First-principles data

When IrScTi (Pnma) is calculated with r2SCAN, the lattice parameter a is 6.508 Å, the cell parameter along the b axis is 4.309 Å, the lattice parameter c is 7.766 Å, the theoretical density is 8.693 g/cm3, the average distance from each atom to its closest neighbor is 2.553 Å and the shortest interatomic distance d$_{min}$ is 2.473 Å.

When Nb-site Ti in 2H-niobium(IV) selenide (1 in every 8 substituted) is calculated with r2SCAN+rVV10 (remark: doubtful: the cells may be in different spin or electronic states, so their differences needn't come from the stated change), the lattice parameter a is 3.477 Å and the change in cell volume per atom is 0.829 %.

We ran r2SCAN+D3(BJ) on AlAsSe$_{3}$ (C2/m) and found that its lattice parameter a is 17.18 Å, its cell parameter along the b axis is 3.517 Å and its lattice parameter c is 10.07 Å.

When Al-site Ge (6-fold site) in theta-aluminum(III) oxide (1 in every 12 substituted) is calculated with r2SCAN, the lattice parameter a is 11.94 Å, the cell parameter along the b axis is 2.942 Å, the lattice parameter c is 5.647 Å, the mean dopant–neighbour distance over the 6 closest atoms is 2.083 Å and the change in cell volume per atom is 2.990 %.

When Ti-site Co (15-fold site) in Ti$_{5}$Si$_{3}$ (pentatitanium trisilicide) (P6$_{3}$/mcm) (1 in every 20 substituted) is calculated with r2SCAN, the lattice parameter a is 7.427 Å, the lattice parameter c is 5.103 Å, the mean dopant–neighbour distance over the 15 closest atoms is 2.954 Å and the change in cell volume per atom is -1.245 %.

We ran PBEsol on Cd substituting for Gd (site 2 of 2) in Gd2O3 (Ia-3) (1 in 16) and found that its lattice parameter a is 10.70 Å, its mean dopant–neighbour distance over the 6 closest atoms is 2.367 Å and its change in cell volume per atom is -0.513 %.

When Te-site I in AgNi$_{2}$Te$_{3}$ (P-3m1) (1 in every 18 substituted) is calculated with r2SCAN, the lattice parameter a is 7.601 Å, the lattice parameter c is 5.338 Å, the mean dopant–neighbour distance over the 3 closest atoms is 2.557 Å and the change in cell volume per atom is 0.496 %.

When Al$_{2}$GaN$_{6}$Sc$_{3}$ (Cm) is calculated with r2SCAN, the lattice parameter a is 5.736 Å, the cell parameter along the b axis is 3.312 Å, the lattice parameter c is 15.89 Å, the theoretical density is 3.769 g/cm3, the average distance from each atom to its closest neighbor is 1.972 Å and the mean Ga–neighbor distance (4 nearest neighbors) is 1.985 Å.

We ran r2SCAN+D3(BJ) on MoNbS$_{10}$Ta$_{3}$ (Cm) and found that its lattice parameter a is 5.706 Å, its cell parameter along the b axis is 3.294 Å and its lattice parameter c is 30.46 Å.

When Sr-site Sc (7-fold site) in HgPb$_{2}$Sr$_{4}$ (R-3m) (1 in every 16 substituted) is calculated with r2SCAN, the lattice parameter a is 5.658 Å, the lattice parameter c is 27.86 Å, the mean dopant–neighbour distance over the 7 closest atoms is 3.265 Å and the change in cell volume per atom is -2.501 %.

When NbTe2 (P-6m2) is calculated with r2SCAN+D3(BJ), the lattice parameter a is 3.687 Å, the lattice parameter c is 27.14 Å, the theoretical density is 7.236 g/cm3, the average distance from each atom to its closest neighbor is 2.794 Å and the average spacing between adjacent layers is 6.784 Å. Experiment gives NbTe2 (hexagonal) a density of 7.6 g/cm³ (298 K).

When Ga-site Sc in β-gallium monosulfide (1 in every 16 substituted) is calculated with r2SCAN+D3(BJ), the lattice parameter a is 3.606 Å, the lattice parameter c is 15.58 Å, the mean dopant–neighbour distance over the 4 closest atoms is 2.477 Å and the change in cell volume per atom is 1.888 %.

When S substituting for Se (6-fold site) in rhombohedral Bi2Se3 (R-3m) (1 in 21) is calculated with r2SCAN+D3(BJ), the lattice parameter a is 4.136 Å, the lattice parameter c is 29.23 Å, the mean dopant–neighbour distance over the 6 closest atoms is 3.020 Å and the change in cell volume per atom is -0.558 %.

When Al$_{6}$CuRu$_{5}$ (Immm) is calculated with r2SCAN, the lattice parameter a is 4.192 Å, the cell parameter along the b axis is 6.030 Å and the lattice parameter c is 12.53 Å.

When In substituting for Mn (site 2 of 3) in CsMnCl3 (R3m) (1 in 6) is calculated with PBEsol, the lattice parameter a is 7.246 Å, the lattice parameter c is 27.22 Å, the mean dopant–neighbour distance over the 6 closest atoms is 2.715 Å and the change in cell volume per atom is 3.675 %.

When a (11-20)-oriented film of Ag$_{3}$Pt (~8 Å thick ({110} of the parent cubic lattice)) is calculated with PBEsol, the lattice parameter a is 4.860 Å, the cell parameter along the b axis is 9.549 Å, the average distance from each atom to its closest neighbor is 2.732 Å and the geometric thickness (center to center of the outermost atoms) is 7.036 Å.

When SSe$_{2}$TeZn$_{4}$ (I-4) is calculated with r2SCAN, the lattice parameter a is 5.713 Å and the lattice parameter c is 11.39 Å.

When In$_{2}$NP (P3m1) is calculated with r2SCAN, the lattice parameter a is 3.846 Å and the lattice parameter c is 19.05 Å.

When Ag$_{4}$CaPd$_{2}$ (I4/mmm) is calculated with r2SCAN, the lattice parameter a is 6.916 Å and the lattice parameter c is 5.413 Å.

We ran r2SCAN on TaVSi2P2 (P4mm) and found that its lattice parameter a is 3.366 Å, its lattice parameter c is 7.497 Å, its theoretical density is 6.842 g/cm3, its average distance from each atom to its closest neighbor is 2.486 Å and its mean P–neighbor distance (9 nearest neighbors) is 2.701 Å.

We ran r2SCAN on 3R-LiTiS2 (R-3m) and found that its lattice parameter a is 3.465 Å and its lattice parameter c is 18.38 Å. As measured, it has a = 3.53, c = 18.075 Å (3-layer polytype, powder).

We ran r2SCAN on Sn substituting for Ga (next to 4 As) in Ga3Al3P4As2 (P-4m2) (1 in 12) and found that its lattice parameter a is 3.933 Å, its lattice parameter c is 16.62 Å, its mean dopant–neighbour distance over the 4 closest atoms is 2.607 Å and its change in cell volume per atom is 1.107 %.

When O-site F (site 2 of 3) in O$_{5}$Ru$_{2}$ (C2/c) (1 in every 20 substituted) is calculated with r2SCAN, the lattice parameter a is 12.20 Å, the cell parameter along the b axis is 4.694 Å, the lattice parameter c is 5.265 Å, the mean dopant–neighbour distance over the 2 closest atoms is 2.009 Å and the change in cell volume per atom is 0.420 %.

We ran r2SCAN on BaCrO$_{6}$Se (C2) and found that its lattice parameter a is 5.061 Å, its cell parameter along the b axis is 8.507 Å and its lattice parameter c is 5.769 Å.

We ran r2SCAN on Co substituting for Ni in ScNi6Si6 (P-31m) (1 in 18) and found that its lattice parameter a is 4.896 Å, its lattice parameter c is 7.535 Å, its mean dopant–neighbour distance over the 10 closest atoms is 2.412 Å and its change in cell volume per atom is -0.143 %.

We ran r2SCAN on PtRh$_{2}$Ru (I4/mmm) and found that its lattice parameter a is 3.822 Å and its lattice parameter c is 7.679 Å.

We ran PBEsol on Al-site Fe (9-fold site) in AgAl$_{3}$Co (P3m1) (1 in every 27 substituted) and found that its lattice parameter a is 4.132 Å, its lattice parameter c is 5.098 Å, its mean dopant–neighbour distance over the 9 closest atoms is 2.583 Å and its change in cell volume per atom is -0.278 %.

We ran r2SCAN on Co-site Ni in CoIr$_{7}$ (Fm-3m) (1 in every 4 substituted) and found that its lattice parameter a is 7.639 Å, its mean dopant–neighbour distance over the 12 closest atoms is 2.702 Å and its change in cell volume per atom is -0.109 %.

When Si-site Ni in MnSi$_{2}$V$_{5}$ (P-4m2) (1 in every 8 substituted) is calculated with r2SCAN, the lattice parameter a is 4.608 Å, the lattice parameter c is 4.629 Å, the mean dopant–neighbour distance over the 12 closest atoms is 2.584 Å and the change in cell volume per atom is -0.106 %.

When Ga substituting for Ge (site 3 of 4) in a sheet of Ge4SSe3 (1 in 16) is calculated with PBEsol, the lattice parameter a is 3.892 Å, the cell parameter along the b axis is 8.056 Å, the geometric thickness (center to center of the outermost atoms) is 2.820 Å, the mean dopant–neighbour distance over the 3 closest atoms is 2.611 Å and the relative variation of the area per atom is -0.956 %.

When Ca$_{8}$Ga$_{2}$Si (C2/m) is calculated with r2SCAN, the lattice parameter a is 18.53 Å, the cell parameter along the b axis is 5.237 Å, the lattice parameter c is 7.289 Å, the theoretical density is 2.432 g/cm3, the average distance from each atom to its closest neighbor is 3.088 Å and the β angle of the conventional unit cell is 109.5 °.

When S-site P (site 2 of 3) in AgLa$_{3}$S$_{7}$Sn (P6$_{3}$) (1 in every 14 substituted) is calculated with HSE06, the lattice parameter a is 10.52 Å, the lattice parameter c is 5.993 Å, the average nearest-neighbor distance at the doped site is 2.476 Å and the change in cell volume per atom is -0.034 %.